Computed values

With GW (G₀W₀@PBE), we obtain for AlB2PAs2 (P3m1) a calculated Eg of 1.44 eV.

With LDA, we obtain for HfVSSe₃ (P3m1) a calculated Eg of 0.00 eV.

Calculations on Mo2Se3Te (P3m1) (-3% biaxial strain in the (0001) plane) with PBE0 yield a calculated Eg of 1.80 eV. Experimentally, Mo2Se3Te (alloy, P63/mmc) has an optical gap of 1.42 eV (1 layer, photoluminescence peak).

With LDA, we obtain for BiRbF₆ (R-3) a calculated Eg of 2.67 eV.

Calculations on HfZr2GeO8 (Cm) with r2SCAN yield a calculated Eg of 4.29 eV.

With LDA, we obtain for Pb2ZrTiO6 (P4/mmm) a calculated Eg of 2.15 eV.

With PBE+D3(BJ), we obtain for AlAs ((001) biaxial strain, ε = +0.75%) a calculated Eg of 1.36 eV. In the lab, unstrained AlAs (F-43m) shows a band gap of 2.17 eV (300 K, indirect).

Calculations on ordered Na₀.₅Li₀.₅Te (P6₃/mmc) (P = 1.5 GPa) with optB88-vdW yield a calculated Eg of 0.00 eV.

Calculations on α-Si3N4 (P31c) (-1.6% uniaxial strain along [11-20]) with HSE06@PBE yield a calculated Eg of 6.16 eV. As measured, unstrained Si3N4 (P31c) has an optical gap of 5.6 eV (powder, diffuse reflectance edge).

Calculations on cubic SnSrO₃ with PBE yield a calculated Eg of 1.10 eV. When SnSrO3 (Pnma) is measured, the band gap is 3.88 eV (powder, optical absorption edge).

With HSE06, we obtain for HfSnSc₂O₆ (R-3) (P = 3 GPa) a calculated Eg of 3.56 eV.

Calculations on Pt₃CoGe₂Si₂ (Pm) with vdW-DF-cx yield a calculated Eg of 0.00 eV.

Calculations on CsAuCuBr3 (Ama2) with HSE06+D3(BJ) yield a calculated Eg of 2.27 eV.

With GLLB-SC, we obtain for zinc blende ZnS (uniaxially strained by +2.4% along [111]) a calculated Eg of 3.57 eV. When ZnS (sphalerite, F-43m) is measured, the band gap is 3.8 eV (p-type).

With r2SCAN+rVV10, we obtain for HgCdK₂Cl₆ (P4/mmm) a calculated Eg of 0.49 eV.

Calculations on Pb3Zn3TeS2Se3 (P31m) with LDA yield a calculated Eg of 0.74 eV.